Calculations on SrO2 [Cmcm] with DFT-LDA yield a volume of 16.5 Å³/atom. Experiment gives SrO2 (I4/mmm) a volume of 13.76 Å³/atom (diffraction).